DFT-r2SCAN run on ZrTiSi₂ (space group Pmc2₁, #26), hafnium incorporated on the zirconium sublattice, 12.5% Hf substitution finished: a = 3.712 Å, unit-cell parameter b = 5.165 Å, c-axis lattice parameter = 6.790 Å, ⟨dNN⟩ (dopant site, 7-fold coordination) = 2.709 Å, volume change per atom = -0.300 %
DFT-PBE run on β-Si₃N₄ (space group P6₃/m, #176), carbon incorporated on the nitrogen sublattice (site 1 of 2), substitution level 1/16 finished: total magnetization of the cell = 1 Bohr magnetons, maximum spin magnetic moment on a single atom = 0.383 Bohr magnetons
DFT-r2SCAN run on (001) face-centered cubic Ag surface, thickness t = 12.4 Å (remark: doubtful: it includes the strain energy of another functional's geometry) finished: surface energy per unit area = 1.0 J/m^2 [lab value: Ag (Fm-3m): mean surface energy = 1.14 J/m² (crystal-vapor)]
PET-OMAD-S (machine-learned potential) run on (110) zinc-blende InSb surface (space group F4̄3m, #216), thickness t = 9.2 Å finished: surface energy per unit area = 0.4 J/m^2
DFT-r2SCAN run on CaCdBiF (space group P4/nmm, #129), tin incorporated on the bismuth sublattice, substitution level 1/8 finished: a = 4.352 Å, c-axis lattice parameter = 9.577 Å, ⟨dNN⟩ (dopant site, 4-fold coordination) = 2.896 Å, volume change per atom = -0.396 %
DFT-PBE run on HfSSe, neutral selenium-on-sulfur antisite defect (site 1 of 3) in a sheet, supercell size: 27 atoms finished: electron affinity = 5.1 eV
MACE-MPA-0+D3(BJ) (machine-learned potential) run on Cd₃HgCl₅Br₃ (space group Cm, #8), sheet, 1L finished: cleaving energy = 0.2 J/m^2
RPBE run on CeZr3O8 (space group Pm-3m) (remark: doubtful: it includes the strain energy of another functional's geometry) finished: ΔE_mix vs. Fm3̄m CeO₂ and Fm3̄m ZrO₂ = 33.34 meV atom⁻¹
DFT-PBEsol run on HfZrO4 (space group Pc), (010) surface, 5.2 Å film finished: VBM depth below vacuum = 7.3 eV
PET-OMat-S (machine-learned potential) run on CoNiGeSi (space group Pmm2, #25) (remark: doubtful: it relaxed to a cell whose proportions differ from the given one's by over 8%; without LO-TO splitting) finished: highest-frequency Γ mode without LO–TO splitting = 355 1/cm
DFT-PBEsol run on NaAu₃ (space group Fm3̄m, #225) (remark: doubtful) finished: density of electronic states g(E) within roughly 0.4 eV on either side of the Fermi level = 0.260 states/eV per atom
DFT (LDA) run on Mg2CdZnS2O2 (space group Pm) finished: electron effective mass = 0.20 m₀
MACE-MPA-0 (machine-learned potential) run on (112̄0) alpha-Ti surface (space group P6₃/mmc, #194), thickness t = 8.7 Å finished: surface energy per unit area = 1.9 J/m^2 [lab value: Ti (P63/mmc): mean surface energy = 1.7 J/m²]
DFT-PBE run on ZnS, (10-10) film, ca. 10 Å thick, outermost sulfur exchanged for tellurium finished: electron affinity = 3.6 eV
DFT-PBEsol run on (110) Sr₂InPO₆ surface (space group Fm3̄m, #225), thickness t = 10.9 Å finished: surface energy per unit area = 1.6 J/m^2
DFT-PBE run on LiNbO3-type TiFeO₃, neutral oxygen vacancy, 40-site supercell, all Δμ = 0 relative to the elemental phases finished: defect formation enthalpy ΔHf = 4.5 eV
DFT-PBE run on (112̄0) Cd₂PCl surface (space group P3m1, #156), thickness t = 6.4 Å finished: VBM depth below vacuum = 5.2 eV
DFT-PBE run on GeSi₃O₈ (space group Immm, #71), aluminum incorporated on the silicon sublattice (site 2 of 2), substitution level 1/9 finished: a = 5.516 Å, unit-cell parameter b = 6.059 Å, c-axis lattice parameter = 6.144 Å, ⟨dNN⟩ (dopant site, 6-fold coordination) = 1.888 Å, volume change per atom = 1.147 %
DFT-PBE run on Li₄TiO₄ (space group Cmcm, #63), neutral titanium vacancy, supercell size: 36 atoms finished: total magnetization of the cell = 4 Bohr magnetons, maximum spin magnetic moment on a single atom = 0.687 Bohr magnetons
DFT-PBE run on ferroelectric NaNO₂, carbon incorporated on the nitrogen sublattice, 12.5% C substitution (remark: doubtful) finished: calculated largest gap near EF = 1.299 eV [lab value: undoped NaNO2 (Imm2): optical gap = 3.14 eV (293.15 K, optical absorption edge)]
AM05 run on Ca₂CuO₂Cl₂ (space group I4/mmm, #139) (remark: doubtful: it includes the strain energy of another functional's geometry) finished: ΔEf = -2.1 eV per atom
DFT-PBEsol run on (111) Cu₂O surface (space group Pn3̄m, #224), thickness t = 7.3 Å finished: electron affinity = 4.3 eV [lab value: Cu2O (Pn-3m): electron affinity = 3.1 eV (approximate value)]
revPBE run on Y2Sc3N5 (space group R-3m), neutral N vacancy (site 2 of 3), 30-atom cell, from the pure elements (remark: doubtful: it includes the strain energy of another functional's geometry) finished: defect formation enthalpy ΔHf = 3.4 eV
DFT (LDA) run on rhombohedral MoS₂ finished: atomic volume = 17 Å³ per atom [lab value: volume = 17.68 Å³/atom (diffraction)]
rev-vdW-DF2 run on MnGeCl₆ (space group R3, #146), sheet, 1L finished: cleaving energy = 0.2 J/m^2
DFT-r2SCAN run on (112̄0) MgZnSSe surface (space group P3m1, #156), thickness t = 8.1 Å finished: VBM depth below vacuum = 6.4 eV
r2SCAN+D4 run on BiSbTe₃ (space group R3m, #160), sheet, 1L finished: calculated band gap = 1.1 eV
DFT-PBE run on (112̄0) Cd₂AsBr surface (space group P3m1, #156), thickness t = 6.7 Å finished: surface energy per unit area = 0.2 J/m^2
PBE+D3 run on (101̄0) Ga₃PAs₂ surface (space group P6₃mc, #186), thickness t = 10.2 Å (remark: doubtful: it includes the strain energy of another functional's geometry) finished: surface energy per unit area = 0.7 J/m^2
PET-OMat-S (machine-learned potential) run on WMo₂C₃ (space group P6̄m2, #187) finished: lowest zone-center optical phonon frequency (negative if imaginary) = 153.9 1/cm
HSE06@PBE run on (010) PbSn₂O₃ surface (space group P2₁/m, #11), thickness t = 5.9 Å finished: VBM depth below vacuum = 5.0 eV
DFT-PBEsol run on MgZnO2 (space group P3m1), neutral Mg vacancy (site 2 of 3), 36-atom cell finished: mean radial shift ⟨Δr⟩ of the defect's first neighbours (negative if inward) = 0.290 Å, maximum change in position of a host atom = 0.310 Å